Calculated properties

## cubic HfO6Zn2Zr in Fm-3m
DFT-r2SCAN results
remark: without LO-TO splitting
highest phonon wavenumber at q = 0 (without LO–TO splitting): 935 cm⁻¹

## InAuSb2 in R3m
DFT-PBE results
cell volume per atom: 33 A^3/atom

## CaZnC2O6 in R-3
mBJ results
reciprocal of the direction-averaged inverse hole effective mass: 2.721 mₑ

## trigonal MoReS4 in P-3m1
PBE+D3(BJ) results
ΔH_f: -0.7 eV atom⁻¹

## trigonal CdMnTe2 in P3m1
PET-OMat-S (machine-learned potential) results
remark: not the ground state
bulk elastic modulus: 36 GPa
measured: Cd0.5Mn0.5Te (alloy, zincblende, F-43m): bulk modulus = 40 GPa (ultrasonic)

## Zr2MoRu3Si3 in Amm2
PET-OMat-S (machine-learned potential) results
polycrystalline shear modulus in the Voigt-Reuss-Hill approximation: 90.68 GPa
VRH Young's modulus: 236.3 GPa
VRH Poisson's ratio: 0.303
longitudinal sound velocity v_l (polycrystalline): 6.335 km s⁻¹
S-wave velocity of the polycrystalline material: 3.369 km s⁻¹
Debye temperature derived from elastic moduli: 450.7 K

## tetragonal ordered Mg0.75Zn0.25O in P4/mmm
DFT-PBE results
remark: without LO-TO splitting
highest phonon wavenumber at q = 0 (without LO–TO splitting): 591 cm⁻¹

## monoclinic HfNa2O4Zn in C2/m, +3.6% shear strain between [010] and [100]
DFT-r2SCAN results
strain energy per atom: 2.275 meV per atom
shearing stress (τ): 1.757 GPa

## orthorhombic potassium monofluorophosphate in Pnma
DFT-r2SCAN results
theoretical band-gap energy: 5.4 eV

## orthorhombic barium manganese fluoride in Cmc21, spins ferromagnetic
DFT-PBE results
cell volume per atom: 17 A^3/atom
measured: BaMnF4 (Cmc21): volume = 16.13 Å³/atom (296 K, diffraction)

## trigonal N3TiZr2 in P-3m1
DFT-r2SCAN results
density of states within about 0.2 eV of the Fermi energy: 0.323 states/eV per atom

## monoclinic Si3VW2 in Cm
DFT-r2SCAN results
theoretical band-gap energy: 0.0 eV

## trigonal ordered Si0.5Ge0.5 in P3m1, -1.5% biaxial strain in the (11-20) plane
DFT-PBEsol results
remark: doubtful: the gap is so narrow that the bands may be crossed or inverted
theoretical band-gap energy: 0.1 eV
measured: Si0.5Ge0.5 (alloy, amorphous): optical gap = 1.43 eV (film, hydrogenated a-Si,Ge:H, about 50 at.% Ge, magnetron sputtered, Tauc plot)

## orthorhombic CGe2O6 in C222
DFT-PBE results
remark: doubtful
reciprocal of the direction-averaged inverse hole effective mass: 3.111 mₑ

## tetragonal Ba2O6PbSn in P4/mmm
DFT (LDA) results
remark: doubtful
density of states within about 0.2 eV of the Fermi energy: 0.060 states/eV per atom

## monoclinic F5MgSb in P21/c, +1.6% biaxial strain in the (010) plane
DFT-r2SCAN results
remark: doubtful
reciprocal of the direction-averaged inverse hole effective mass: 3.229 mₑ

## tetragonal CaO6PbZr2 in P4mm
DFT-PBEsol results
electron effective mass: 0.49 mₑ

## tetragonal Hg4SSe2Te in P-42m
PW91 results
ΔH_f: -0.3 eV atom⁻¹

## cubic strontium titanate
DFT-PBEsol results
cell volume per atom: 12 A^3/atom
measured: volume = 11.91 Å³/atom (diffraction)

## wurtzite InSb in P63mc
BLYP results
remark: doubtful
polycrystalline shear modulus in the Voigt-Reuss-Hill approximation: 17.32 GPa
VRH Young's modulus: 43.39 GPa
elastic stiffness c11: 54.07 GPa
elastic stiffness c12: 20.68 GPa
elastic stiffness c13: 12.19 GPa
elastic stiffness c33: 64.59 GPa
measured: InSb (F-43m): shear modulus = 22.1 GPa (isotropic average of measured elastic constants); InSb (zincblende, F-43m): Young's modulus = 61.9 GPa (isotropic polycrystal average)

## orthorhombic B2NP in Amm2, at 3 GPa
r2SCAN+D3(BJ) results
maximum first-shell bond length around nitrogen: 1.581 Å
relative volume variation: -7.771 %

## cubic sodium tantalate in Pm-3m, +3% biaxial strain in the (001) plane, other dimensions held
DFT (LDA) results
remark: doubtful
reciprocal of the direction-averaged inverse hole effective mass: 1.672 mₑ

## CsCl-type InPd, -1.5% uniaxial strain along [001]
DFT-r2SCAN results
frequency of the lowest Γ-point optical mode (negative values denote imaginary frequencies): 139.7 cm⁻¹

## NaCl-type sodium hydride
DFT-r2SCAN results
cell volume per atom: 14 A^3/atom
measured: volume = 14.53 Å³/atom (diffraction)

## β-triniobium octabromide, +2% biaxial strain in the (0001) plane, other dimensions held
DFT (LDA) results
strain energy per atom: 7.500 meV per atom
direction-averaged in-plane stress σ_ip (positive for tension): 2.515 GPa

## cubic AgBr4Cu3 in P-43m, +2% biaxial strain in the (001) plane, other dimensions held
DFT (LDA) results
theoretical band-gap energy: 0.2 eV

## argutite (germanium dioxide), -1% biaxial strain in the (001) plane
RPBE results
cell volume per atom: 10 A^3/atom
measured: unstrained GeO2 (P42/mnm): volume = 9.21 Å³/atom (diffraction)

## tetragonal AuO4Re in I41/a
RPBE results
remark: doubtful
electron effective mass: 0.79 mₑ

## tetragonal ordered Hf0.8Zr0.2N in I4/mmm
PET-MAD-S 1.6 (machine-learned potential) results
cell volume per atom: 12 A^3/atom

## monoclinic Al2B6Ni in C2/m
MACE-MPA-0 (machine-learned potential) results
frequency of the lowest Γ-point optical mode (negative values denote imaginary frequencies): 68.53 cm⁻¹

## rhombohedral C2FeLiO6 in R32, -0.75% uniaxial strain along [0001]
PET-OMat-S (machine-learned potential) results
cell volume per atom: 10 A^3/atom

## trigonal HfN3Ru2 in P-3m1
DFT-PBE results
density of states within about 0.2 eV of the Fermi energy: 0.648 states/eV per atom